DFT (PBEsol) predicts that VZr<sub>2</sub>TaSi<sub>4</sub> [Pmm2] has a density of states within about 0.2 eV of the Fermi level of 0.662 states/eV per atom.

DFT (PBEsol) gives In<sub>5</sub>PdSn<sub>2</sub> [Pmm2] a density of states within about 0.2 eV of the Fermi level of 0.430 states/eV per atom.

DFT (PBE) predicts that Ni<sub>3</sub>PSn<sub>2</sub>Cl [R3m] (-1% uniaxial strain along [11-20]) has a lattice constant a of 5.505 Å, a lattice constant c of 13.61 Å, a density of 6.739 g/cm³, a mean distance to the nearest neighbour of 2.336 Å, a shortest distance from Sn to its first shell of neighbours of 2.650 Å and a longest distance from Sn to its first shell of neighbours of 3.277 Å.

HSE06@PBE gives a nanosheet of gallium selenide a calculated smallest direct gap of 2.885 eV.

r2SCAN meta-GGA gives yttrium orthoaluminate [R-3c] a formation energy of -3.6 eV/atom. Measurements on YAlO3 (perovskite, Pnma) find a formation enthalpy of -1813.4 kJ/mol (298 K).

DFT (PBE) predicts that HfZr<sub>2</sub>NbO<sub>8</sub> [Pmm2] (+3% uniaxial strain along [100], other dimensions held) has an energy relative to the unstrained cell of 10.81 meV/atom and a uniaxial stress, positive in tension of 9.918 GPa.

DFT-LDA gives TiAsCl [P3m1] (remark: doubtful) a mean electronic relative permittivity of 22.06.

B3LYP predicts that zinc-blende InSb [F-43m] (at 4 GPa) has a calculated smallest direct gap of 0.842 eV. In the lab, InSb (sphalerite, F-43m) at ambient pressure shows a band gap of 0.17 eV (300 K, direct).

r2SCAN meta-GGA gives Hf<sub>3</sub>Ti<sub>2</sub>WN<sub>6</sub> [Pm] (remark: doubtful: it includes the strain energy of another functional's geometry) a formation energy of -1.6 eV/atom.

DFT (PBEsol) gives B2 NiMn [Pm-3m] a volume of 12 Å³/atom. Experiment gives NiMn (Pm-3m) a volume of 13.23 Å³/atom (diffraction).

GFN1-xTB (tight binding) predicts that ordered In<sub>0.25</sub>Ga<sub>0.75</sub>P [R3m] (-1.5% biaxial strain in the (0001) plane) has a volume of 23 Å³/atom.

SCAN gives Ta<sub>3</sub>C<sub>2</sub> [P6<sub>3</sub>/mmc] a density of states within about 0.2 eV of the Fermi level of 0.548 states/eV per atom.

r2SCAN meta-GGA predicts that Cd3SnTe4 [Imma] has a formation energy of -0.4 eV/atom.

EAM (force field) predicts that Pt<sub>7</sub>Au [Fm-3m] has a shear modulus (Hill average) of 52.41 GPa, a Young's modulus (Hill average) of 147.6 GPa, an elastic constant C11 of 316.8 GPa, an elastic constant C12 of 242.0 GPa and an elastic constant C44 of 65.67 GPa.

DFT (PBE) predicts that Pb2SnTiO6 [Pmm2] (+1.6% biaxial strain in the (001) plane, other dimensions held) (remark: doubtful) has a hole mass (harmonic mean over directions) of 0.760 m_e.

mBJ gives La<sub>2</sub>ScAlO<sub>6</sub> [P4/mmm] (at 8 GPa) a calculated smallest direct gap of 3.591 eV.

GW (G0W0 from PBE) gives MoSTe [R3m] (-2.4% biaxial strain in the (0001) plane, other dimensions held) a calculated smallest direct gap of 1.600 eV.

DFT (PBE) predicts that Ni<sub>4</sub>Hf<sub>4</sub>Ge<sub>7</sub> [I4/mmm] has a magnetic moment of 0.0 μB/atom.

DFT (PBE) gives TaCo<sub>6</sub>Ge<sub>6</sub> [P6/mmm] (-1% uniaxial strain along [1-100]) a lattice constant a of 4.987 Å, a lattice constant c of 7.766 Å, a density of 9.573 g/cm³, a mean distance to the nearest neighbour of 2.451 Å, a shortest distance from Ta to its first shell of neighbours of 2.602 Å and a longest distance from Ta to its first shell of neighbours of 3.174 Å.

r2SCAN meta-GGA gives Zn<sub>7</sub>S<sub>4</sub>Se<sub>3</sub> [R3m] a volume of 21 Å³/atom.

r2SCAN meta-GGA gives Li2MnC2O6 [P2_1/c, #14] a largest spin moment on one atom of 4.570 μB.

DFT-LDA predicts that K<sub>5</sub>Sr<sub>2</sub>As<sub>3</sub> [I4/mmm] (remark: doubtful: it includes the strain energy of another functional's geometry) has a formation energy of -0.6 eV/atom.

r2SCAN meta-GGA gives barium monogermanide [Cmcm] (remark: doubtful) a mean Fermi velocity of 2.854 10⁵ m/s.

HSEsol predicts that a nanosheet of In<sub>2</sub>GaSc<sub>3</sub>S<sub>9</sub> (remark: doubtful) has an electron affinity of 5.1 eV.